DFT results

Boltzmann equation in r2SCAN, with Cd's mass set to 24.3 run on Cd2Si2AsP3 (C2), temperature: 300, mass of: Cd, mass: 24.3 finished: wave-like tunneling fraction of the lattice thermal conductivity at 300 K from the Boltzmann transport equation in r2SCAN with the mass of one element altered = 0.60 %, 4-phonon to total scattering rate ratio τ_4ph⁻¹/τ_tot⁻¹ for heat-carrying modes with one element's mass rescaled (phonon BTE, r2SCAN, 300 K) = 8.1 %, Λ_50 at 300 K (phonon BTE, r2SCAN, mass of one element changed) = 210.9 nm, κ_L along a at 300 K (BTE, r2SCAN, one element's mass modified) = 17.17 W/m·K, b-axis lattice thermal conductivity at 300 K (BTE, r2SCAN) with the atomic mass of one element changed = 16.76 W/m·K, c-axis lattice thermal conductivity at 300 K from the Boltzmann transport equation in r2SCAN with the atomic mass of one element altered = 18.53 W/m·K
hybrid DFT (HSE06) run on Cd2P2O7 (P-1) finished: formation energy = -2.0 eV/atom
hybrid DFT (HSE06) run on InSiS (R-3m, No. 166) finished: theoretical E_g^dir = 1.66 eV
Boltzmann equation in r2SCAN run on Hg2PbGeP4 (I-4, No. 82) finished: proportion of κ_L due to wave-like phonon tunnelling at 300 K (Boltzmann equation, r2SCAN) = 3.53 %, average phonon linewidth-to-frequency ratio at 300 K from the Boltzmann transport equation with r2SCAN = 1.52 %
r2SCAN+U run on Mn5O8 (C2/m), (201) surface (remark: perhaps lowered by a distortion) finished: specific surface energy = 1.1 J/m²
r2SCAN, intrinsic part, bands filled at 300 K run on Y10Ge3Bi3 (P-62m, No. 189) (remark: two meshes differ by 11) finished: σ_SH (r2SCAN, spin ∥ spin current) = 5 ħ/e S/cm
Meep, on r2SCAN+U with the gap of HSE06 run on Mn2V3O8 (C2/m, No. 12) finished: extinction ratio of the wire-grid polariser at a wavelength of 248 nm = 17.5 dB, transmittance of the wire-grid polariser at a wavelength of 248 nm = 56 %
DFT (r2SCAN) run on ilmenite LN finished: mean atomic volume = 11 Å^3/atom; vs experimental value: volume = 11.26 Å³/atom (diffraction)
r2SCAN+rVV10, averaged at 300 K run on HfSnO4 (P2/c, No. 13) finished: average effective mass of holes = 2.76 m₀
hybrid DFT (HSE06) run on CaTm2O4 (Fd-3m, No. 227) finished: density ρ = 6.95 g/cm³, decomposition energy ΔE_d (compound minus competing phases) = 30 meV/atom
the Bethe-Salpeter equation for an X-ray absorption spectrum (on r2SCAN's bands) run on alpha-gallium orthophosphate (P3_121, No. 152) (remark: at one of O's 2 sites) finished: O K-edge XANES first-peak cross section (BSE) = 0.72 Mb
DFT (PBEsol) run on FeB-type hafnium monoboride (001) surface (Pnma, No. 62) finished: vacuum work function = 3.5 eV
a learned potential, harmonic, on a structure that the potential relaxed and DFT didn't run on defect chalcopyrite HgIn2Te4 (I-4) finished: wavenumber of the lowest-lying q = 0 optical phonon computed with an ML potential (negative for an unstable mode) = 40 cm^-1, ML-potential frequency of the top Gamma-point phonon excluding the LO shift = 183 cm^-1, minimum phonon frequency over cell-doubling q-points with a machine-learned interatomic potential (negative values denote imaginary frequencies) = 22 cm^-1, imaginary soft-mode frequency from an ML potential (most negative value, 0 if none) = 0 cm^-1, maximum phonon frequency (machine-learning potential) = 189 cm^-1, average phonon frequency from a machine-learning interatomic potential = 103 cm^-1
Boltzmann equation in r2SCAN+rVV10, with S's mass set to 79 run on Bi2OS2 (P4/nmm, No. 129), temperature: 300, mass of: S, mass: 79.0 finished: wave-like tunneling fraction of the lattice thermal conductivity at 300 K from the Boltzmann transport equation in r2SCAN with the mass of one element altered = 9.69 %, 4-phonon to total scattering rate ratio τ_4ph⁻¹/τ_tot⁻¹ for heat-carrying modes with one element's mass rescaled (phonon BTE, r2SCAN, 300 K) = 11.0 %, Λ_50 at 300 K (phonon BTE, r2SCAN, mass of one element changed) = 6.9 nm, κ_L along a at 300 K (BTE, r2SCAN, one element's mass modified) = 3.16 W/m·K, b-axis lattice thermal conductivity at 300 K (BTE, r2SCAN) with the atomic mass of one element changed = 3.16 W/m·K, c-axis lattice thermal conductivity at 300 K from the Boltzmann transport equation in r2SCAN with the atomic mass of one element altered = 0.78 W/m·K
r2SCAN+rVV10 run on BiInS3 (P2_1/m, No. 11) finished: highest principal lattice thermal conductivity (LTC) at 300 K from an r2SCAN phonon BTE calculation = 2.40 W/m·K
hybrid DFT (HSE06) run on Zn2HfO4 (P4_122, No. 91) finished: theoretical bandgap energy = 4.6 eV
r2SCAN+U run on NiGeF6 (R-3, No. 148) (remark: without scattering by spins) finished: BTE-calculated LTC along the a axis at 300 K using r2SCAN+U = 7.99 W/m·K, b-axis κ_L at 300 K from the phonon BTE with r2SCAN+U = 7.99 W/m·K, c-axis lattice thermal conductivity at 300 K from the Boltzmann transport equation with r2SCAN+U = 10.90 W/m·K, maximum directional κ_L at 300 K from the r2SCAN+U phonon Boltzmann transport equation = 10.90 W/m·K, average κ_L at 300 K without isotope scattering (r2SCAN+U, phonon BTE) = 9.02 W/m·K
r2SCAN, of the electrons alone, at long wavelengths run on Sr3TaAs3O (Pnma, No. 62) finished: birefringence Δn = 0.351, refractive index n = 2.569
DFT (r2SCAN) run on YbNi4P2 (110) surface (P4_2/mnm, No. 136), non-spin-polarized finished: specific surface energy = 1.8 J/m²
DFT (r2SCAN) run on La2GeSi2 (Cmcm, No. 63) finished: density ρ = 5.65 g/cm³, decomposition energy ΔE_d (compound minus competing phases) = 16 meV/atom, cohesive energy per atom = 5.01 eV/atom, density of states at the Fermi energy = 0.49 per eV per atom
r2SCAN+rVV10 run on Ge8Se7S (P-1, No. 2) finished: κ_L along a at 300 K (BTE, r2SCAN) = 5.72 W/m·K, component of the lattice thermal conductivity tensor along b at 300 K (DFT-r2SCAN, BTE) = 5.67 W/m·K, phonon thermal conductivity along the c axis at 300 K from r2SCAN Boltzmann transport calculations = 2.01 W/m·K, κ-weighted median phonon MFP (r2SCAN, BTE, 300 K) = 35.7 nm, average lattice thermal conductivity κ_L at 300 K without isotope scattering (Boltzmann transport equation, r2SCAN) = 3.86 W/m·K, fractional four-phonon contribution to the inverse lifetime of heat-carrying phonons at 300 K from Boltzmann transport theory at the r2SCAN level = 9.0 %
an optimally tuned hybrid with spin-orbit coupling run on Cd2Nb2O7 (Fd-3m) finished: theoretical bandgap energy = 3.8 eV
the Boltzmann equation for a metal (r2SCAN, scaled by Ziman's formula, with PBEsol's spin-orbit correction) run on TiWAu (P4/nmm), spin-orbit: if heavy finished: ρ_ph(77 K) from Ziman's formula (r2SCAN, with any SOC correction) = 2.96 μΩ-cm
PBEsol, on the structure from r2SCAN, of the electrons alone, at long wavelengths run on FeSi-type osmium monosilicide finished: index of refraction (GGA-PBEsol) = 4.929, Δn (PBEsol) = 0.000